DFT results

tetragonal CO2 [P4_2/mnm], at a pressure of 1 GPa by HSE06+D3 => mean atomic volume 13.7 Å3/atom; vs experimental value: CO2 (Pa-3) at ambient pressure: volume 14.82 Å³/atom (150 K, diffraction)
rhombohedral Al7P2As2Sb3 [R3m] by MACE-MPA-0 (machine-learned potential) => mean atomic volume 25.0 Å3/atom
orthorhombic Ni4InSn2Sb [Pmm2] by r2SCAN meta-GGA => mean atomic volume 16.2 Å3/atom
TaCu5 [P-62m], +2% uniaxial strain along [0001] by GGA-PBEsol => mean atomic volume 12.6 Å3/atom